| Crystal | Symmetry | System | experimental value | Functional | Remark | Result |
|---|---|---|---|---|---|---|
| GeSiO4 | No. 31 | - | - | HSE06@PBE | - | theoretical minimum direct band gap 4.854 eV |
| Na3In2CoO6 | C2/m | (010) surface, 4.7 Å film | - | HSE06 | - | ionization energy 5.38 eV |
| AlInP2 (100) | No. 115 | 14.0 Å film | - | HSE06@PBE | - | ionization energy 5.73 eV |
| NiAsSe | No. 198 | - | - | PBE | - | average DOS within approximately ±0.4 eV of the Fermi level 0.499 states/eV per atom |
| Ga3AlIn2N6 | P31m | (10-10) surface, 14.8 Å film | - | r2SCAN | - | conduction band minimum below the vacuum level 3.97 eV |
| zinc-blende cadmium telluride | No. 216 | - | volume 34.01 Å³/atom (diffraction) | PBE | - | volume 36.3 Å³/atom |
| SnGe7 | R3m | neutral Ge vacancy (site 1 of 7), 32-atom cell | - | PBE | - | average DOS within approximately ±0.4 eV of the Fermi level 0.181 states/eV per atom |
| Si4GeC3 | P-43m | - | - | PBE | - | B0 153 GPa |
| FeB-type LaSi | Pnma | neutral Si vacancy, 32-atom cell, Si-rich | - | BLYP | doubtful: it includes the strain energy of another functional's geometry | energy of formation 1.45 eV |
| HfSSe | No. 12 | atomically thin sheet, 3 layers | - | optB88-vdW | - | average electron effective mass 0.47 m_e |
| AlIn3N4 (11-20) | No. 156 | 5.1 Å film | - | PBEsol | - | ionization energy 5.18 eV |
| CdZn3S2Se2 | Cmm2 | neutral Zn vacancy (site 2 of 2), 32-atom cell | - | PBEsol | doubtful: the moment doesn't fit the electron count, so bands are partly filled on this k-mesh | total spin magnetic moment of the cell 0.863 μ_B; maximum site-projected spin moment 0.111 μ_B |
| Cs2CaZnBr6 | Fm-3m | - | - | PBE | - | ΔHf -1.67 eV per atom |
| Mo4S5Se3 | No. 156 | neutral antisite Mo on the Se sublattice (site 3 of 3), 36-atom cell, from the pure elements | - | LDA | doubtful: it includes the strain energy of another functional's geometry | energy of formation 4.99 eV |
| B1 sodium bromide (001) | - | 8.9 Å film | bulk NaBr (Fm-3m): band gap 7.1 eV | HSE06@PBE | - | theoretical minimum direct band gap 5.404 eV |
| SbI3Cl8 | No. 2 | - | - | r²SCAN+D4 | - | theoretical width of the largest electronic gap close to EF 1.185 eV; theoretical E_LUMO − E_HOMO 1.185 eV |
| MnGa4 | Im-3m | neutral C interstitial, 30-atom cell, Ga-rich | - | r2SCAN | doubtful: it includes the strain energy of another functional's geometry | energy of formation 3.04 eV |
| IrNi3Ge2Si2 (100) | No. 107 | 11.6 Å film | - | r2SCAN | doubtful: it includes the strain energy of another functional's geometry | specific surface energy 1.10 J/m^2 |
| GaSe (gallium selenide) | - | neutral vacant Se site in a sheet, 36-atom cell | - | PBE+D3 | - | conduction band minimum below the vacuum level 4.45 eV |
| FeCo (010) | No. 65 | 4.0 Å film | - | PBE | doubtful | average DOS within approximately ±0.2 eV of the Fermi level 0.768 states/eV per atom |
| BiSbTe2 | No. 156 | neutral antisite Te on the Bi sublattice (site 1 of 3), 36-atom cell, from the pure elements | - | PBE+D3(BJ) | doubtful | energy of formation 1.12 eV |
| IrTiSi2 | No. 11 | - | - | PET-OMat-S (machine-learned potential) | - | G_VRH 53.06 GPa; VRH-averaged elastic modulus E 143.8 GPa; νH 0.355; vL (polycrystal) 5.256 km/s; vt (polycrystal) 2.493 km/s; θD from the mean sound velocity 343.2 K |
| KSbS2 (001) | No. 15 | 8.9 Å film | - | PBE | - | ionization energy 4.67 eV |
| PbHfSi4N8 | No. 1 | - | - | PBE | - | volume 11.5 Å³/atom |
| WRuO4 | Cmmm | P substituting for O (next to 2 Ru and 1 W), 25% P | - | PBE | - | average DOS within approximately ±0.4 eV of the Fermi level 0.423 states/eV per atom |
| Zn2MgO3 (100) | No. 12 | 4.5 Å film | - | PBE+D3(BJ) | doubtful: it includes the strain energy of another functional's geometry | specific surface energy 2.25 J/m^2 |
| Ge2SSe (010) | No. 8 | 5.8 Å film | bulk Ge2SSe (alloy, Pnma): band gap 1.38 eV (polarised absorption and photoreflectance) | PBEsol | - | theoretical band-gap energy 0.53 eV |
| Ni2Pt2Co (010) | No. 44 | 5.4 Å film | - | PBEsol | - | average DOS within approximately ±0.2 eV of the Fermi level 1.347 states/eV per atom; spin polarisation in the vicinity of the Fermi level -56.66 %; maximum site-projected spin moment 2.053 μ_B |
| MnHfBe24 | No. 12 | neutral antisite Hf on the Be sublattice (site 6 of 10), 26-atom cell, from the pure elements | - | r2SCAN | doubtful: it includes the strain energy of another functional's geometry | energy of formation 0.62 eV |
| Nb4CN3 | No. 8 | neutral vacant N site (site 3 of 3), 24-atom cell | - | RPBE | - | average DOS within approximately ±0.4 eV of the Fermi level 0.350 states/eV per atom |
| NiSi (nickel monosilicide) | - | (001)-oriented film, about 14 Å thick, with Pd for the outermost Ni | - | PBEsol | - | mean NN distance 2.274 angstrom; thickness d from the bottommost to the topmost atom 12.83 angstrom; shortest interatomic distance between a substituted site and the remainder of the film 2.403 angstrom |
| NiPtCoFe (110) | No. 99 | 3.7 Å film | - | r2SCAN | - | work function φ 4.93 eV |